[GGA-PBEsol] Fe3NiB2 in No. 42: lowest Γ-point phonon frequency excluding acoustic modes (imaginary reported as negative) = 157.5 cm⁻¹
[r²SCAN] AuCrS2 in No. 166, biaxial ε∥ = -2%, (10-10) plane: V/N = 18.9 A^3/atom [expt.: unstrained AuCrS2 (R3m): volume = 18.78 Å³/atom (diffraction)]
[r²SCAN] HfIrCu in No. 63, biaxial ε∥ = -1.6%, (010) plane: lowest Γ-point phonon frequency excluding acoustic modes (imaginary reported as negative) = 86.64 cm⁻¹
[mBEEF] Mg2In in No. 59: V/N = 22.5 A^3/atom
[SCAN] Zr4AlN3 in Pm-3m: DOS within ~0.2 eV of EF = 0.352 states/eV per atom
[r2SCAN+SOC] Rh3Cd in No. 194: V/N = 15.0 A^3/atom
[vdW-DF-cx] Ta2V3Ni in No. 166: DOS within ~0.2 eV of EF = 1.126 states/eV per atom
[GGA-PBEsol] FrAuSe in Cmcm: V/N = 36.9 A^3/atom